| Compound | Space group | Case | Method | Remark | Result | expt. |
|---|---|---|---|---|---|---|
| Cd2Pb3S3Se2 | R3m, #160 | - | PET-OMat-S (machine-learned potential) | without LO-TO splitting | maximum zone-center phonon frequency (no LO-TO splitting) 225 cm-1 | - |
| HfZrN (hafnium zirconium nitride) | Cmmm, #65 | uniaxial strain ε = +1% along [010] | r²SCAN | - | lowest optical-branch frequency at the BZ center (negative for an imaginary mode) 24.58 cm-1 | - |
| Bi2Te2Se | - | 2D sheet, under an in-plane biaxial strain of +2% | GGA-PBE | - | me* 0.09 m0 | - |
| Zr3V2S2Se8 | P3m1 | - | DFT-LDA | doubtful: it includes the strain energy of another functional's geometry | ΔEf -1.09 eV atom⁻¹ | - |
| perovskite-type Sc3BIn | - | - | r²SCAN | - | volume per atom 20.6 Å³/atom | volume = 18.96 Å³/atom (diffraction) |
| KHgSb | P63mc | - | r²SCAN | - | volume per atom 39.7 Å³/atom | - |
| Ir-Co-Ni compound IrCo2Ni | P3m1, #156 | - | PET-OMat-S (machine-learned potential) | - | G_Hill 103.3 GPa; Young's modulus (Voigt–Reuss–Hill average) 266.2 GPa; elastic tensor component C11 378.2 GPa; elastic tensor component C12 145.7 GPa; elastic tensor component C13 119.5 GPa; elastic tensor component C33 358.1 GPa | - |
| MgCr2O4 | Fd-3m | -2.4% uniaxial strain along [111] | SCAN | not the ground state | me* 1.02 m0 | - |
| MgNi4S8 (magnesium nickel sulfide) | R-3m, #166 | - | r²SCAN | doubtful | density of electronic states g(E) within roughly 0.4 eV on either side of the Fermi level 0.485 states/eV per atom | - |
| TiTaC2 | R-3m | +0.5% biaxial strain in the (0001) plane | GGA-PBE | - | density of electronic states g(E) within roughly 0.2 eV on either side of the Fermi level 0.296 states/eV per atom; average band velocity magnitude at EF 6.738 10⁵ m/s | - |
| In4GaAlP6 (indium gallium aluminum phosphide) | Cm, #8 | - | GGA-PBE | doubtful: it includes the strain energy of another functional's geometry | ΔEf -0.32 eV atom⁻¹ | - |
| Mn-Sn compound MnSn2 | I4/mcm, #140 | -2.25% equibiaxial strain in (100) | PET-OMat-S (machine-learned potential) | - | E_strained − E_unstrained 12.98 meV atom⁻¹; mean biaxial stress (tension positive) -4.867 GPa | - |
| HgZn3S4 | P3m1 | +1.5% biaxial strain in the (0001) plane | GW (G₀W₀@PBE) | - | computed minimum direct band gap 1.462 eV | - |
| W-Mo-Ru-Rh compound W2Mo2Ru3Rh | Pm, #6 | -3.6% strain along [100], no Poisson relaxation | r²SCAN | - | average distance from each atom to its closest neighbor 2.648 Å; shortest Mo nearest-neighbour distance 2.639 Å; maximum first-shell bond length around molybdenum 2.762 Å | - |
| NbMoS4 (niobium molybdenum sulfide) | P-6m2, #187 | uniaxial strain ε = -0.5% along [1-100] | PBE+D3(BJ) | - | a 3.211 Å; lattice parameter c 11.96 Å; volumetric mass density 4.912 g/cm^3; average distance from each atom to its closest neighbor 2.427 Å; shortest S nearest-neighbour distance 2.409 Å; maximum first-shell bond length around sulfur 2.449 Å | - |
| γ-Si3N4 | Fd-3m, #227 | - | r²SCAN | - | volume per atom 8.3 Å³/atom | Si3N4 (P63/m): volume = 10.39 Å³/atom (200 K, diffraction) |
| InSb (indium antimonide) | - | - | GGA-PBEsol | without LO-TO splitting | maximum zone-center phonon frequency (no LO-TO splitting) 172 cm-1 | highest zone-centre phonon = 179.5 cm⁻¹ (300 K, THz-TDS and far-FTIR reflectivity) |
| B2 AlNi | - | -0.8% equibiaxial strain in (110) | GGA-PBEsol | - | density of electronic states g(E) within roughly 0.2 eV on either side of the Fermi level 0.406 states/eV per atom; average band velocity magnitude at EF 7.436 10⁵ m/s; E_strained − E_unstrained 1.694 meV atom⁻¹; mean biaxial stress (tension positive) -2.819 GPa | - |
| CuW2O6 (copper tungsten oxide) | Fm-3m, #225 | - | PET-OMAD-S (machine-learned potential) | - | aggregate compressional wave velocity VP 6.794 km s⁻¹; polycrystalline transverse sound velocity 3.443 km s⁻¹; Debye temperature from elastic constants 495.0 K | - |
| ordered Al1.5Ga0.5O3 | R3, #146 | - | GGA-PBE | - | volume per atom 9.1 Å³/atom | - |
| Fe-Pt-Pd-Ni compound FePtPdNi | Cmmm, #65 | +0.75% equibiaxial strain in (001) | EAM (force field) | - | volume per atom 12.9 Å³/atom | - |
| CdHg5S6 (cadmium mercury sulfide) | C2, #5 | - | DFT-LDA | doubtful: it relaxed to a cell whose proportions differ from the given one's by over 8% | me* 0.45 m0 | - |
| ordered Hf0.25Ti0.25Zr0.5O2 | P-1, #2 | -1.5% equibiaxial strain in (001) | GGA-PBEsol | - | volume per atom 11.8 Å³/atom | - |
| ordered Na0.25Li0.75H | Pmmm, #47 | +1.5% equibiaxial strain in (100), other strain components zero | DFT-LDA | - | me* 0.35 m0 | - |
| Pt-Au-Sn compound PtAuSn8 | C222, #21 | +2.4% equibiaxial strain in (010) | GGA-PBE | - | E_strained − E_unstrained 8.586 meV atom⁻¹; mean biaxial stress (tension positive) 2.280 GPa | - |
| ordered W0.5Mo0.5SSe | P-6m2, #187 | +1% equibiaxial strain in (0001) | PET-OMAD-S+D3(BJ) (machine-learned potential) | - | lowest optical-branch frequency at the BZ center (negative for an imaginary mode) 35.53 cm-1 | - |
| HgCd5S3Te3 | P3m1, #156 | +2% equibiaxial strain in (11-20) | DFT-LDA | doubtful: so small a gap may close between the k-points | computed energy gap 0.02 eV | - |
| TiSiO4 | P-6m2 | -0.5% uniaxial strain along [11-20] | GGA-PBE | - | lattice parameter c 9.154 Å; volumetric mass density 1.855 g/cm^3; average distance from each atom to its closest neighbor 1.673 Å; shortest O nearest-neighbour distance 1.618 Å; maximum first-shell bond length around oxygen 1.816 Å; avg. transverse strain εT 0.193 % | - |
| MoC (molybdenum carbide) | P6_3/mmc, #194 | - | LAK | - | density of electronic states g(E) within roughly 0.2 eV on either side of the Fermi level 0.354 states/eV per atom; average band velocity magnitude at EF 3.891 10⁵ m/s | - |
| TiMo2ReS8 (titanium molybdenum rhenium sulfide) | P-6m2, #187 | [11-20], [1-100] shear strain component = +3% | rev-vdW-DF2 | - | E_strained − E_unstrained 2.176 meV atom⁻¹; τ 1.352 GPa | - |
| ThO2 (thorium oxide) | I4_1/amd, #141 | - | GGA-PBEsol | - | lowest optical-branch frequency at the BZ center (negative for an imaginary mode) 97.50 cm-1; average high-frequency dielectric constant 3.868; direction-averaged n(0) 1.967; Δn (ne − no) 0.067 | ThO2 (Fm-3m): electronic permittivity = 4.7 (295 K, infrared ellipsometry); ThO2 (thorianite, Fm-3m): refractive index = 2.2 (at 589 nm) |
| RuCo3NiSi10 (ruthenium cobalt nickel silicide) | Cm, #8 | - | r²SCAN | - | shortest Ru nearest-neighbour distance 2.410 Å; maximum first-shell bond length around ruthenium 2.441 Å | - |